MgCd3Te4 in Pmm2
functional: r2SCAN
a: 4.626 Å
lattice constant b: 9.243 Å
cell parameter along the c axis: 6.524 Å
mass per unit volume: 5.190 g/cc
avg. NN distance rNN: 2.818 Å

BaZnO2 in Cmcm, at 15 GPa
functional: r2SCAN
a: 3.362 Å
lattice constant b: 11.63 Å
cell parameter along the c axis: 5.658 Å
mass per unit volume: 7.043 g/cc
avg. NN distance rNN: 2.108 Å
minimum first-shell coordination distance d_min of Ba: 2.646 Å

hafnon (HfSiO4), +2% biaxial strain parallel to (110)
functional: HSE06
a: 6.583 Å
cell parameter along the c axis: 6.079 Å
mass per unit volume: 6.829 g/cc
avg. NN distance rNN: 1.713 Å
minimum first-shell coordination distance d_min of O: 1.631 Å
first-shell O bond distance (max.): 1.631 Å
expt.: unstrained HfSiO4 (hafnon (zircon type), I41/amd): a = 6.572, c = 5.963 Å (synthetic); unstrained HfSiO4 (hafnon, zircon type, I41/amd): density 7 g/cm³

AlAgSe2O8 in C2/m
functional: r2SCAN
a: 8.099 Å
lattice constant b: 5.314 Å
cell parameter along the c axis: 7.238 Å
mass per unit volume: 4.489 g/cc
avg. NN distance rNN: 1.724 Å
conventional-cell β: 92.24 °

PtHfSi in F-43m, 5 GPa
functional: r2SCAN
a: 6.009 Å
mass per unit volume: 12.30 g/cc
avg. NN distance rNN: 2.602 Å
minimum first-shell coordination distance d_min of Hf: 2.602 Å
first-shell Hf bond distance (max.): 2.602 Å
relative change in volume ΔV/V0: -2.627 %

NiIr2La2 in Immm
functional: r2SCAN
a: 4.278 Å
lattice constant b: 5.674 Å
cell parameter along the c axis: 8.652 Å
mass per unit volume: 11.40 g/cc
avg. NN distance rNN: 2.714 Å
minimum first-shell coordination distance d_min of Ni: 2.541 Å

defect chalcopyrite CdIn2Te4 in I-4, at 4 GPa
functional: r2SCAN
a: 6.103 Å
cell parameter along the c axis: 12.17 Å
mass per unit volume: 6.243 g/cc
avg. NN distance rNN: 2.765 Å
minimum first-shell coordination distance d_min of In: 2.760 Å
first-shell In bond distance (max.): 2.779 Å
expt.: CdIn2Te4 (defect chalcopyrite, I-4) at ambient pressure: density 5.9 g/cm³; CdIn2Te4 (thiogallate, I-4) at ambient pressure: a = 6.204, c = 12.4 Å

delta′-NbN in P6_3/mmc, uniaxially strained by +1.5% along [1-100]
functional: r2SCAN
a: 3.000 Å
cell parameter along the c axis: 5.567 Å
mass per unit volume: 8.265 g/cc
avg. NN distance rNN: 2.211 Å
minimum first-shell coordination distance d_min of N: 2.211 Å
first-shell N bond distance (max.): 2.225 Å
expt.: unstrained NbN (hexagonal): density 8.4 g/cm³; unstrained NbN (δ', hexagonal, P63/mmc): a = 2.965, c = 5.535 Å

MoSSe in P3m1
functional: r2SCAN+D3(BJ)
a: 3.233 Å
cell parameter along the c axis: 25.36 Å
mass per unit volume: 5.989 g/cc
avg. NN distance rNN: 2.454 Å
expt.: MoSSe (P3m1): a = 3.25 Å (film, 1 layer, 13 K, STM height profile)

Pt2Zr2Se7Te in P3m1, uniaxially strained by +1% along [1-100]
functional: r2SCAN+D3(BJ)
a: 3.816 Å
cell parameter along the c axis: 23.00 Å
mass per unit volume: 7.219 g/cc
avg. NN distance rNN: 2.622 Å
minimum first-shell coordination distance d_min of Zr: 2.688 Å
first-shell Zr bond distance (max.): 2.707 Å

Bi6Ag3PtNi2 in R-3, +0.5% biaxial strain parallel to (0001)
functional: r2SCAN
a: 7.580 Å
cell parameter along the c axis: 16.90 Å
mass per unit volume: 11.20 g/cc
avg. NN distance rNN: 2.768 Å
minimum first-shell coordination distance d_min of Pt: 2.838 Å
first-shell Pt bond distance (max.): 2.853 Å

MnSn in P6/mmm
functional: r2SCAN
a: 5.380 Å
cell parameter along the c axis: 4.540 Å
mass per unit volume: 7.601 g/cc
avg. NN distance rNN: 2.710 Å